ordered PbS0.2Te0.8 [C2/m]; GAM; calculated lowest direct band-gap energy E_dir 0.805 eV
SnPbO3 [R-3], (11-20) facet, 10.9 Å slab; HSE06; calculated lowest direct band-gap energy E_dir 4.235 eV [measured: bulk SnPbO3 (Fd-3m): band gap = 2.8 eV (powder, UV-vis diffuse reflectance)]
Bi3Sb3S4Te5 [P1], 2D sheet, 1 layer thick; rVV10; calculated lowest direct band-gap energy E_dir 1.000 eV
SnPbK2As2 [P3m1], (11-20) facet, 8.4 Å slab; HISS+SOC; calculated lowest direct band-gap energy E_dir 1.218 eV
TeP2O6F2 [P-3], 2D sheet, 2-layer-thick film; HSE06+D3; calculated lowest direct band-gap energy E_dir 5.270 eV
HgBaAsF [P4/nmm], (100) facet, 6.7 Å slab; TM; calculated lowest direct band-gap energy E_dir 0.649 eV
ordered Rb0.5K0.5C [Pnma], (010) facet, 8.6 Å slab; HISS; calculated lowest direct band-gap energy E_dir 4.097 eV
LaK2O6At [Fm-3m], (110) facet, 9.2 Å slab; HSE06; calculated lowest direct band-gap energy E_dir 1.983 eV
Al2Ga2NP3 [Cm], (010) facet, 7.3 Å slab; HISS; calculated lowest direct band-gap energy E_dir 2.791 eV
BeLiAs [P6_3mc]; rev-vdW-DF2; calculated lowest direct band-gap energy E_dir 1.830 eV
In2KClBr2 [I4/mmm]; HSE06; calculated lowest direct band-gap energy E_dir 1.956 eV
AgRaSF [P4/nmm], (100) facet, 6.4 Å slab; HISS+SOC; calculated lowest direct band-gap energy E_dir 2.677 eV
Sn4PbSe5 [C2/m], (100) facet, 6.1 Å slab; r²SCAN (remark: doubtful: the cells may differ in a second way, such as a distortion that only some of them made, so their differences needn't come from the stated change); calculated lowest direct band-gap energy E_dir 0.892 eV
Pt2HfS2Se4 [C2/m], 2D sheet, 1 layer thick; HISS+SOC; calculated lowest direct band-gap energy E_dir 2.353 eV; harmonic average of the effective mass of holes over crystal directions 0.490 m_0
SnAg2BeS4 [I-42m]; r2SCAN+SOC; calculated lowest direct band-gap energy E_dir 0.834 eV
TeO3 [R-3c], (10-10) facet, 5.7 Å slab; HSE06; calculated lowest direct band-gap energy E_dir 2.519 eV